Simulation summary

At the DFT (r2SCAN) level, the (10-10) face of Ti6Ga2As [P-62m] (18.1 Å film) shows a density of states within about 0.2 eV of the Fermi level of 0.923 states/eV per atom. Measurements on undoped MoO3 (orthorhombic alpha-MoO3, Pnma) find a band gap of 3.2 eV. According to DD-r²SCANH, Gd substituting for Mo in MoO3-II (1 in 8) (remark: doubtful) has a theoretical widest gap near the Fermi level of 3.074 eV.